Simulation summary

[DFT-r2SCAN] Cs2Ag2TiS4 (P42/mcm): average volume per atom = 28.3 Å³/atom [measured: volume = 27.35 Å³/atom (153 K, diffraction)]
[rev-vdW-DF2] AlCl3 (C2/m): average volume per atom = 22.2 Å³/atom [measured: volume = 22.09 Å³/atom (diffraction)]
[DFT-r2SCAN] AuCu3-type TmIn3: average volume per atom = 23.9 Å³/atom [measured: volume = 23.72 Å³/atom (diffraction)]
[DFT-HSE06] Na2O2 (No. 189): average volume per atom = 12.3 Å³/atom [measured: volume = 12.48 Å³/atom (diffraction)]